First-principles data

Compound; Symmetry; System; experimental value; Theory; Cell volume per atom [Å3/atom]
Ta2O5; Pmmn; -; Ta2O5 (Pmmm): volume = 12.73 Å³/atom (diffraction); PBE; 14.2
TaSi₃C₂Ge₂; No. 35; under an applied pressure of 5 GPa; -; r²SCAN; 14.6
Ge₃C; No. 10; biaxially strained by +2.4% in the (001) plane; -; SevenNet-l3i5 (machine-learned potential); 18.3
Na2ZnS2; Ibam; -; -; PBE; 21.6
ordered Hf₀.₂₅Zr₀.₇₅O₂; No. 25; biaxially strained by +3% in the (001) plane; -; PET-MAD-S 1.6 (machine-learned potential); 11.8
PbSnSTe; No. 31; biaxially strained by -1% in the (010) plane; -; rev-vdW-DF2; 29.0
TiHf₂N₃; No. 139; -; -; PBEsol; 10.8
GeScSbSe₄; No. 119; +2.4% [001] uniaxial strain; -; RPBE; 26.7
Pt₈Co₅Fe₃; No. 38; -; -; PBEsol; 13.1
hexagonal-diamond Ge; P63/mmc; +2% uniaxial strain along [11-20]; unstrained Ge (Fd-3m): volume = 22.63 Å³/atom (diffraction); PBE; 24.1
NbTi₅C₃N₃; No. 156; -2% [11̄00] uniaxial strain; -; PBE; 10.0
Nb5MoN6; P-6m2; +1.6% biaxial strain in the (0001) plane; -; MACE-MPA-0 (machine-learned potential); 11.0
HfTi7Si8; Pm; -3% biaxial strain in the (001) plane; -; PBEsol; 14.4
Co2FeSi; Fm-3m; -; -; RPBE; 11.4
CuAu-ordered In₀.₅Ga₀.₅Sb; No. 115; -; -; PBE; 33.2
ordered Sn₀.₂Si₀.₃Ge₀.₅; No. 119; -; -; PET-MAD-S 1.6 (machine-learned potential); 24.1
Si₅C₃Ge₂; No. 119; biaxially strained by +0.8% in the (001) plane; -; PBEsol; 13.9
Bi₆Te₅Se; No. 156; -; -; LDA; 32.3
ordered Ba₀.₅Ca₀.₅TiO₃; No. 123; P4/mmm ordering, 67% unlike pairs; -; PBEsol; 11.9
ordered PbHf₀.₅Ti₀.₅O₃; No. 99; under an applied pressure of 10 GPa; -; PBE; 12.8
titanium nitride; -; -3% [001] uniaxial strain; unstrained TiN (Fm-3m): volume = 9.51 Å³/atom (diffraction); PBE; 9.4
Pb3CGe2; Cm; -; -; PET-MAD-S 1.6 (machine-learned potential); 27.3
ordered Ge₀.₂₅Si₀.₇₅; No. 160; -; -; LDA; 20.1
Pd₃CoGe₂Si₂; No. 6; under an applied pressure of 6 GPa; -; LDA; 13.6